## rhombohedral Cu3ZrSe3 in No. 148
r2SCAN+rVV10 results
calculated density: 6.72 g cm⁻³
formation energy ΔE_cp relative to the most competing phases: 185 meV/atom
cohesion energy: 4.35 eV atom⁻¹

## tetragonal CdP2, silicon atom occupying a phosphorus lattice site (Si_P)
the study of a defect (r2SCAN, along one configuration coordinate) results
defect Huang-Rhys factor S: 5.0
width of the acceptor-related luminescence band at room temperature: 0.22 eV

## orthorhombic MgCd2Se2S in No. 44
r2SCAN+rVV10 results
B_0: 55 GPa

## B2 LaAg
r2SCAN results
calculated bandgap: 0.00 eV
experiment: band gap 0 eV (a metal, no gap)

## cubic Mn5Al8 (211) surface in No. 217
r2SCAN results
specific surface energy: 1.66 J/m²

## orthorhombic Sr2HfS4 in No. 55
HSEsol results
calculated E_g (direct): 2.26 eV
calculated density: 4.73 g cm⁻³
formation energy ΔE_cp relative to the most competing phases: 19 meV/atom

## orthorhombic K2MgTe2 in No. 72
r2SCAN+rVV10 results
calculated density: 3.22 g cm⁻³
formation energy ΔE_cp relative to the most competing phases: -24 meV/atom
cohesion energy: 2.97 eV atom⁻¹

## orthorhombic MgWB in No. 63
r2SCAN results
net magnetization: 0.00 μ_B/atom

## monoclinic Ca2RhIrO6 in No. 14
r2SCAN results
calculated density: 6.89 g cm⁻³
formation energy ΔE_cp relative to the most competing phases: 25 meV/atom
cohesion energy: 5.26 eV atom⁻¹
DOS at E_F: 0.23 per eV per atom

## Hf6N in P-31c
r2SCAN results
calculated density: 13.15 g cm⁻³
formation energy ΔE_cp relative to the most competing phases: -11 meV/atom
cohesion energy: 6.75 eV atom⁻¹
DOS at E_F: 0.65 per eV per atom

## SrCu4F12 in Im-3
r2SCAN results
net magnetization: 0.00 μ_B/atom

## CaBe2Ge2-type CeNi2As2
r2SCAN results
volume: 16.6 Å³ per atom

## monoclinic Mg2GeSiN4 (001) surface in No. 7
r2SCAN results
specific surface energy: 2.02 J/m²

## orthorhombic Cs2MgBr4 in No. 62
r2SCAN results
B_0: 10 GPa

## trigonal LaAl2Ge2 in No. 164
r2SCAN results
heat of formation: -0.55 eV atom⁻¹

## Os2B3 in P63/mmc
r2SCAN results
calculated bandgap: 0.00 eV

## HfTeSe in P21/m
r2SCAN+rVV10 results
shear modulus G: 21 GPa
tensile modulus: 50 GPa

## tetragonal Mg5Tc2 in No. 139
r2SCAN results
shear modulus G: 40 GPa
tensile modulus: 99 GPa

## tetragonal Y2Mn3RuGe4 (103) surface in No. 115
r2SCAN results
specific surface energy: 1.18 J/m²

## hexagonal HoTaN2 (10-10) surface in No. 194, slab: large
r2SCAN results
hydrogen adsorption energy calculated with the r²SCAN functional: -0.89 eV
nitrogen adsorption energy calculated with the r²SCAN functional: -1.81 eV
r2SCAN adsorption energy of H relative to that of N: 0.92 eV

## rhombohedral YInO3 in No. 148
r2SCAN results
volume: 13.7 Å³ per atom
experiment: YInO3 (P63cm): volume 13.86 Å³/atom (diffraction)

## tetragonal Cu2GaAlS4 in No. 82
derived from a search for surface states (r2SCAN) results
remark: may differ on a face or cut of like energy
fraction of the bulk semilocal band gap retained at the surface: 100 %

## hexagonal ZnTe in No. 181, tin atom occupying a tellurium lattice site (Sn_Te)
the study of a defect (r2SCAN+rVV10, against HSE06's band edges) results
defect formation energy for a midgap Fermi level, minimized over the allowed atomic chemical potentials: 1.52 eV

## beta-FeMoO4 in No. 12
r2SCAN+U+rVV10 results
volume: 13.6 Å³ per atom

## orthorhombic BiScS3 in No. 62
r2SCAN+rVV10 results
calculated density: 5.01 g cm⁻³
formation energy ΔE_cp relative to the most competing phases: 8 meV/atom
cohesion energy: 4.52 eV atom⁻¹

## monoclinic Sc4N3 in No. 12
r2SCAN results
heat of formation: -1.88 eV atom⁻¹

## hexagonal CaAg2Al3 in No. 191, neutral aluminum vacancy defect (Vac_Al)
r2SCAN results
vacancy-induced change in total magnetic moment: 0.00 μB

## tetragonal Cu2MgSnTe4 in No. 82
r2SCAN results
heat of formation: -0.38 eV atom⁻¹

## cubic Eu3SnO in No. 221
r2SCAN results
B_0: 56 GPa

## tetragonal NdCo9Si4 in No. 140
r2SCAN results
volume: 12.2 Å³ per atom

## monoclinic Sc2NiGe in No. 11
r2SCAN+rVV10 results
elongation ratio of the Wulff shape: 1.1
flatness of the Wulff construction: 1.07
Wulff area ratio A_{hkl}/A_total for the dominant form: 29 %
area-weighted mean surface energy from the Wulff construction: 1.498 J/m²
formation energy of a 5 nm nanoparticle: -0.527 eV atom⁻¹
sphericity (Wulff construction): 0.90

## monoclinic GdMo5O8 in No. 14
r2SCAN results
remark: the magnetic order is undecided
net magnetization: 0.00 μ_B/atom